{"compound": "SnGe", "space_group": "P4/nmm", "method": "BLYP", "calculated band gap [eV]": 0.0}
{"compound": "Rb2PdTe2", "space_group": "Immm", "method": "HSE06 hybrid DFT", "calculated band gap [eV]": 1.1}
{"compound": "Ga3In2P4Sb", "space_group": "Cm", "method": "DFT-LDA", "calculated band gap [eV]": 0.4}
{"compound": "GaS", "space_group": "Pnnm", "system": "+2% uniaxial strain along [100], other dimensions held", "experiment": "unstrained GaS (P63/mmc): band gap 2.5 eV", "method": "GGA-PBEsol", "calculated band gap [eV]": 1.8}
{"compound": "SiGeS4", "space_group": "P21", "method": "r2SCAN+D3(BJ)", "calculated band gap [eV]": 2.9}
{"compound": "Ga2Al3As5", "space_group": "Cm", "system": "-0.8% [100] uniaxial strain", "method": "HSE06 hybrid DFT", "calculated band gap [eV]": 2.0}
{"compound": "TiOsIn2", "space_group": "F-43m", "method": "GGA-PBEsol", "calculated band gap [eV]": 0.0}
{"compound": "BaS2", "space_group": "I4/mcm", "system": "on the lattice of SrS2", "experiment": "BaS2 (C2/c): band gap 2.7 eV (film, 295 K, optical transmission)", "method": "HSE06 hybrid DFT", "calculated band gap [eV]": 2.2}
{"compound": "Sc6Si2Te3Se", "space_group": "C2", "method": "GGA-PBEsol", "remark": "doubtful: it relaxed to a cell whose proportions differ from the given one's by over 8%", "calculated band gap [eV]": 0.0}
{"compound": "Co4SiGe", "space_group": "Imma", "method": "HSE06 hybrid DFT", "calculated band gap [eV]": 0.0}
{"compound": "SiC", "space_group": "P3m1", "system": "+1.5% biaxial strain in the (11-20) plane", "experiment": "unstrained SiC (2H): band gap 3.33 eV (low temperature)", "method": "HSEsol", "calculated band gap [eV]": 2.4}
{"compound": "SrScAgSe3", "space_group": "Cmcm", "method": "evGW@r2SCAN", "calculated band gap [eV]": 2.7}
{"compound": "TaPt", "space_group": "P4/mmm", "experiment": "TaPt (phase not stated): band gap 0 eV (a metal, no gap)", "method": "HSE12s", "calculated band gap [eV]": 0.0}
{"compound": "MoNiSi2", "space_group": "Cm", "method": "HSE06 hybrid DFT", "calculated band gap [eV]": 0.0}
{"compound": "YNi4Ga", "space_group": "Cmmm", "system": "fixed YNi4Si cell", "method": "optB88-vdW", "calculated band gap [eV]": 0.0}
{"compound": "Ga2PbBr6", "space_group": "R3", "system": "-3% biaxial strain in the (0001) plane", "method": "rVV10", "calculated band gap [eV]": 2.3}
{"compound": "MgSnO3", "space_group": "P21/m", "experiment": "MgSnO3 (phase not stated): optical gap 3.38 eV (film, direct allowed, spray-deposited from 1:1 Mg:Sn solution, annealed at 500 C, Tauc plot)", "method": "r2SCAN+D3(BJ)", "calculated band gap [eV]": 2.2}
{"compound": "Na2Ga2O2SSe", "space_group": "Pm", "method": "HISS", "calculated band gap [eV]": 4.1}
{"compound": "Zr3FeO", "space_group": "Pm-3m", "system": "fixed Zr3TiO cell", "method": "SCAN+rVV10", "calculated band gap [eV]": 0.0}
{"compound": "CaAuZn2Sn", "space_group": "I4mm", "method": "MGGAC", "calculated band gap [eV]": 0.0}
{"compound": "RbLi2F3", "space_group": "I4/mmm", "method": "GW (G0W0 from HSE06)", "calculated band gap [eV]": 11.9}
{"compound": "Ti3RuCN3", "space_group": "R3m", "system": "fixed Ti3NbCN3 cell", "method": "optPBE-vdW", "calculated band gap [eV]": 0.0}
{"compound": "β-Ge3N4", "method": "HSE06 hybrid DFT", "calculated band gap [eV]": 3.7}
{"compound": "SrCuP", "space_group": "F-43m", "method": "HSE06 hybrid DFT", "calculated band gap [eV]": 1.4}
{"compound": "NaZnSeH", "space_group": "R-3m", "system": "+0.75% (11-20) biaxial strain", "method": "HSE06 hybrid DFT", "calculated band gap [eV]": 3.3}
{"compound": "YCrF6", "space_group": "R-3", "system": "-4.5% biaxial strain in the (0001) plane", "method": "PBE0", "calculated band gap [eV]": 6.6}
{"compound": "Nb4S5Se3", "space_group": "Cm", "system": "fixed Mo4S5Se3 cell", "method": "r2SCAN+D3(BJ)-ATM", "calculated band gap [eV]": 0.0}
{"compound": "NaLi2Zr3Rh3Sn3", "space_group": "Imm2", "system": "under 6 GPa pressure", "method": "HSE06 hybrid DFT", "calculated band gap [eV]": 1.8}
{"compound": "AuLi", "space_group": "P213", "system": "on the lattice of AuZn", "method": "HSE12", "calculated band gap [eV]": 0.0}
{"compound": "SiSn", "space_group": "P-6m2", "system": "+2% biaxial (0001) strain at constant perpendicular cell length", "method": "r2SCAN meta-GGA", "remark": "doubtful: the gap is so narrow that the bands may be crossed or inverted", "calculated band gap [eV]": 0.1}
{"compound": "MoGaAs", "space_group": "P4/nmm", "method": "HSE06 hybrid DFT", "calculated band gap [eV]": 0.0}
{"compound": "GaAl2Sb3", "space_group": "P3m1", "method": "RS-DDH", "calculated band gap [eV]": 0.9}